MnCuGa [P6_3/mmc, no. 194], +2.4% biaxial strain in the (11-20) plane / SevenNet-l3i5 (machine-learned potential) / V/N: 14 Å³ per atom
CaCdAsH [P6_3mc, no. 186] / hybrid DFT (HSE06) / V/N: 20 Å³ per atom
chalcopyrite copper aluminum disulfide, +3% biaxial strain in the (110) plane / DFT (r2SCAN) / V/N: 19 Å³ per atom; vs expt.: unstrained CuAlS2 (I-42d): volume = 18.38 Å³/atom (diffraction)
TiMnAlGa [I4/mmm, no. 139] / MACE-MPA-0 (machine-learned potential) / V/N: 15 Å³ per atom
RbAuH2I4 [I222, no. 23] / MACE-MPA-0 (machine-learned potential) / V/N: 36 Å³ per atom
Hf2ZrVN4 [P3m1, no. 156] / DFT (PBEsol) / V/N: 11 Å³ per atom
CdZnSSe [R3m, no. 160] / MACE-MPA-0 (machine-learned potential) / V/N: 25 Å³ per atom
Sr2Ru4GaGeAs2 [Amm2, no. 38] / DFT (r2SCAN) / V/N: 19 Å³ per atom
Sn2Pb2CGe3 [Pmm2, no. 25] / optB86b-vdW / V/N: 27 Å³ per atom
ordered SrS0.25Se0.75 [P4/mmm, no. 123] / DFT (LDA) / V/N: 28 Å³ per atom
NaLiAl2Te4 [I-4, no. 82] / DFT (r2SCAN) / V/N: 32 Å³ per atom
CuZnHgBTe4 [I-4] / DFT (PBEsol) / V/N: 26 Å³ per atom
trigonal barium disilicide [P-3m1, no. 164], +0.75% biaxial strain in the (10-10) plane / SOGGA / V/N: 24 Å³ per atom; vs expt.: unstrained BaSi2 (P-3m1): volume = 25.20 Å³/atom (diffraction)
TaNi6Cd [P4/mmm, no. 123] / DFT (LDA) / V/N: 12 Å³ per atom
ScGaCu2O4 [P-3m1], 1 + 1 superlattice / DFT (PBEsol) / V/N: 12 Å³ per atom
Rb5AgO2Te [P4/mmm, no. 123] / MACE-MPA-0 (machine-learned potential) / V/N: 35 Å³ per atom